First-principles data

antiperovskite Y$_{3}$InC was studied in r²SCAN, where its lowest plasma frequency of any direction equals 0.72 eV, its highest plasma frequency of any direction equals 0.72 eV, its root-mean-square Fermi velocity equals 2.73 10⁵ m/s, its resistivity times mean free path equals 272.5 10⁻¹⁶ Ω m², its resistivity times mean free path, along the best axis equals 272.5 10⁻¹⁶ Ω m² and its resistivity times mean free path, along the worst axis equals 272.5 10⁻¹⁶ Ω m². Within r2SCAN+rVV10, Zr$_{3}$Ge (space group I$\bar{4}$2m, No. 121) is found to have a net magnetic moment of 0.0 μB per atom. NaInTe$_{2}$ (space group I4/mcm, No. 140) was studied in r²SCAN, where its volume equals 32 Å³ per atom. When it is measured, the volume is 31.53 Å³/atom (diffraction). Zr3CON (space group Imm2) was studied in GGA-PBE, where its formation energy equals -1.8 eV per atom. Within r2SCAN+rVV10, Sr$_{2}$I$_{3}$Br (space group P2$_{1}$, No. 4) (remark: without LO-TO splitting) is found to have a highest zone-center phonon frequency of 140 cm⁻¹. Within strained cells' stresses (r2SCAN), InTiTaO$_{6}$ (space group Pc, No. 7) (temperature: 300, bands: hse06, carriers: holes, doping: 19) is found to have a longitudinal modulus, as AMSET was given it of 272 GPa. Rb$_{3}$Ag$_{3}$As$_{2}$ (space group R$\bar{3}$m, No. 166) was studied in r2SCAN+rVV10, where its formation energy equals -0.4 eV per atom. Within the Wannier-Mott model (on r2SCAN's masses and permittivity), chalcostibite CuSbS$_{2}$ is found to have a radius of the exciton by the Wannier-Mott model of 21.4 Å and a binding energy of the exciton by the Wannier-Mott model of 0.027 eV. Within r2SCAN+rVV10, for the best-conducting or the mean polarisation, PtPoI (space group P42/mmc) is found to have an energy of the lowest plasmon for the best-conducting or the mean polarisation of 17.57 eV. Within r²SCAN, Cd$_{2}$ZnTeO$_{6}$ (space group R3, No. 146) is found to have an electronic permittivity by r2SCAN of 4.29. Within r²SCAN, NaLi$_{2}$As (space group I$\bar{4}$m2, No. 119) is found to have a volume of 17 Å³ per atom. Zn$_{2}$(BO$_{3}$)(OH) (space group P2$_{1}$, No. 4) was studied in r²SCAN, where its density equals 3.65 g/cm³, its energy above competing phases equals 9 meV/atom and its cohesive energy equals 4.69 eV/atom. Within r²SCAN, Zr3Pb (space group I4/mmm) is found to have a volume of 23 Å³ per atom. Within an independent-particle absorption spectrum with spin-orbit coupling (r2SCAN, with HSE06's shift), Mg2WTe2Cl4 (space group P3m1) (gap: HSE06, wavelength: 589, thickness: 500) is found to have a calculated height of the onset of absorption above the band gap with spin-orbit coupling of 0.02 eV, a refractive index at 589 nm with spin-orbit coupling of 2.99 and a birefringence at 589 nm with spin-orbit coupling of 0.889. Ti$_{2}$PNCl$_{2}$ (space group P$\bar{3}$m1, No. 164) was studied in optB86b-vdW, where its formation energy equals -1.6 eV per atom. Within r²SCAN, Co8Al3B6 (space group Cmmm) is found to have a calculated band gap of 0.0 eV. Within r²SCAN, Tb$_{2}$Pd$_{4}$AsP$_{3}$ (space group P4mm, No. 99) (remark: 4f moments left out) is found to have a net magnetic moment of 0.0 μB per atom. Within r²SCAN, KBa$_{6}$Rh$_{2}$As (space group P$\bar{3}$m1, No. 164) is found to have a volume of 49 Å³ per atom. Within r²SCAN, NaNbSe$_{2}$ (space group P6$_{3}$/mmc, No. 194) is found to have a formation energy of -1.2 eV per atom. Within r2SCAN+rVV10, K2PtAs2 (space group Cmcm) is found to have a static dielectric constant of 9. KAu$_{2}$P (space group P4/nmm, No. 129) was studied in r2SCAN+rVV10, where its formation energy equals -0.4 eV per atom. Within GGA-PBEsol, SrIrGe$_{3}$ (space group I4mm, No. 107) is found to have a net magnetic moment of 0.0 μB per atom. LiCaSBr (space group P4/nmm) was studied in r²SCAN, where its formation energy equals -2.1 eV per atom. Within r²SCAN, CuTaO$_{2}$F$_{2}$ (space group Cmcm, No. 63) is found to have a net magnetic moment of 0.0 μB per atom.